Computed values

formula & symmetry & system & method & energy of formation [eV/atom] & lab value \\
\hline
LuPd2Au & I4/mmm & - & r²SCAN & -0.87 & - \\
ScNi & Pm-3m & - & GGA-PBEsol & -0.50 & formation enthalpy -89.4 kJ/mol (powder, direct synthesis calorimetry) \\
NaAg3O2 & Ibam & - & r²SCAN & -0.57 & - \\
CsAsO2 (caesium metaarsenite) & Pbcm & - & r²SCAN+rVV10 & -1.67 & - \\
Sb3AsO6 & P1 & - & rev-vdW-DF2 & -1.35 & - \\
C3SeCl & P2/c & - & r²SCAN+D4 & 0.23 & - \\
Li3BO3 & P63/m & - & r²SCAN+rVV10 & -2.42 & - \\
Rb2YF5 & Cmcm & - & r²SCAN & -3.73 & - \\
NbRhB & Pnma & - & r²SCAN & -0.61 & - \\
BaPb2P2 & R-3m & - & r²SCAN & -0.54 & - \\
1T'-molybdenum(IV) telluride & - & - & r²SCAN+rVV10 & -0.29 & formation enthalpy -84 kJ/mol (powder, 298.15 K, quoted from O'Hare and Hope) \\
Ba3SnTa2O9 & P6_3/m & - & r²SCAN+rVV10 & -2.99 & - \\
HgWO4 (mercury(II) tungstate) & P2/c & - & r²SCAN & -1.69 & HgWO4 (C2/c): formation enthalpy -937 kJ/mol (298 K) \\
Mn2SnS4 & Cmmm & - & r²SCAN & -0.83 & - \\
MgRhH & Pmma & - & r²SCAN & -0.46 & - \\
CdSb8As & Cm & treated as non-magnetic & r²SCAN+rVV10 & 0.03 & - \\
Li7Cr2O6F3 & C2/m & - & r²SCAN+U & -2.55 & - \\
Sc2CBr2 & R-3m & - & r²SCAN+rVV10 & -1.53 & - \\
LiHf2Re & Fm-3m & - & r²SCAN & -0.20 & - \\
ScNbB4 & P6/mmm & - & r²SCAN & -0.97 & - \\
Zr(SO4)2 (zirconium sulphate) & P-3m1 & - & r²SCAN & -2.04 & Zr(SO4)2 (Pnma): formation enthalpy -2217.1 kJ/mol (298 K) \\
Cu4SeCl4 & I-4 & - & r²SCAN+rVV10 & -0.59 & - \\
Sr4ON2 & R-3m & - & r²SCAN+rVV10 & -1.31 & - \\
AlB2P3O12 & C2 & - & r²SCAN & -2.59 & - \\